Compound  Space group  Case  Method  Remark  Result  experiment
HfV2SnS8  P2/m  spins ferromagnetic  r²SCAN+D3(BJ)  -  volume 20 Å³/atom  -
TiMnFePt intermetallic  Pmmm, No. 47  -  PBEsol  -  density of states within about 0.2 eV of the Fermi level 0.768 states/eV per atom; mean Fermi velocity 2.719 10⁵ m/s; spin polarisation near the Fermi level -20.45 %; largest spin moment on one atom 2.971 μB; magnetocrystalline anisotropy (positive for an easy axis) 0.275 meV/atom; magnetocrystalline anisotropy per volume (positive for an easy axis) 3.317 MJ/m³  -
copper aluminum oxide (CuAl2O4)  Fd-3m, No. 227  -  PET-OMat-S (machine-learned potential)  -  volume 10 Å³/atom  volume 9.33 Å³/atom (diffraction)
potassium barium mercury antimonide (KBaHgSb)  F-43m, No. 216  -  r2SCAN  -  onset of strong absorption (10 per μm) 1.382 eV; reflectance at 589 nm 52.40 %; refractive index at 589 nm 4.081  -
Ca2N2Br  C2/c  +1% biaxial strain in the (010) plane  LDA  doubtful: the average over energy may be far from the value at the Fermi level itself, and can even change the other way  density of states within about 0.2 eV of the Fermi level 0.414 states/eV per atom  -
Pt3Ni4Cu  I4/mmm  at 5 GPa  rVV10  -  density of states within about 0.2 eV of the Fermi level 1.534 states/eV per atom; spin polarisation near the Fermi level -54.63 %; largest spin moment on one atom 0.660 μB; orbital moment of the most magnetic element 0.027 μB  -
sodium lanthanum oxide (NaLaO2)  I4_1/amd, No. 141  -  GW (G0W0@HSE06)  -  theoretical band gap 5.3 eV  -
hafnium tungsten titanium carbide (HfWTi3C5)  R3m, No. 160  -  PBEsol  -  density of states within about 0.2 eV of the Fermi level 0.255 states/eV per atom  -
Cd5ZnS3Te3  Cm, No. 8  -  PBEsol  -  hole mass (harmonic mean over directions) 0.203 m_e  -
scandium yttrium gallium nitride (ScY2Ga2N5)  Imm2, No. 44  -  mTASK  -  hole mass (harmonic mean over directions) 2.991 m_e  -
C22H12Se4  P-1  on the lattice of C22H12S4  DD-RSH-CAM  -  theoretical band gap 2.8 eV  -
Re3FeCo4 intermetallic  I4/mmm, No. 139  -  PBEsol  -  net moment 0.0 μB/atom  -
manganese aluminum gallium germanide (Mn2AlGaGe2)  Imma, No. 74  NSP calculation  r2SCAN  -  theoretical band gap 0.0 eV  -
Bi4Sb2Se3  P-3m1, No. 164  -  HSE06+D3  -  theoretical smallest direct gap 0.880 eV  -
AgZnBi intermetallic  C2/m, No. 12  (010) biaxial strain, ε = -1.2%  HSE06  -  theoretical band gap 0.0 eV  -
In5AlP5As  P3m1, No. 156  -  HSE06  doubtful: it includes the strain energy of another functional's geometry  energy of formation -0.4 eV/atom  -
RuAgCo intermetallic  Pmm2, No. 25  -  r²SCAN-L  -  density of states within about 0.2 eV of the Fermi level 1.006 states/eV per atom; spin polarisation near the Fermi level -44.58 %; largest spin moment on one atom 1.927 μB  -
As2Se5  C2/m, No. 12  cell parameters taken from As2Te5  TM  -  density of states within about 0.2 eV of the Fermi level 0.322 states/eV per atom  -
stannite Cu2MnGeSe4  -  -  r2SCAN  -  lattice constant a 5.680 Å; lattice constant c 11.06 Å; density 5.308 g/cm³; mean distance to the nearest neighbour 2.422 Å  Cu2MnGeSe4 (orthorhombic, Pmn21): density 5.26 g/cm³ (calculated from lattice parameters)
C6Cl2N4S2  P21/c  at 6 GPa  r²SCAN+D3(BJ)-ATM  -  theoretical smallest direct gap 1.123 eV  -
rhombohedral LaAlO3  R-3c  -  r2SCAN  doubtful: two programs disagree under PBEsol  elastic constant C11 333.1 GPa; elastic constant C12 171.0 GPa  C11 337 GPa (Brillouin scattering and ultrasound), C12 151 GPa (Brillouin scattering and ultrasound)
Sr3SiH2  Cmcm, No. 63  -  r²SCAN+rVV10  -  volume 25 Å³/atom  -
Co4PdRu3 intermetallic  P-6m2, No. 187  -  MACE-MPA-0 (machine-learned potential)  not the ground state  energy of formation 0.2 eV/atom  -
TiCoBi  F-43m  -  SCAN  -  theoretical smallest direct gap 1.851 eV  -